Benchmark for Tl2SnAs2Se6 (P-3)

Band gap. Experiment gives 1.08 eV (powder, diffuse reflectance). Calculations give 0.48 eV with rev-vdW-DF2, 0.47 eV with vdW-DF3-opt2, 1.13 eV with G₀W₀@r²SCAN, 1.10 eV with HSE06 with spin-orbit coupling, 1.13 eV with DFT-HSE06 and 0.80 eV with r²SCAN+rVV10.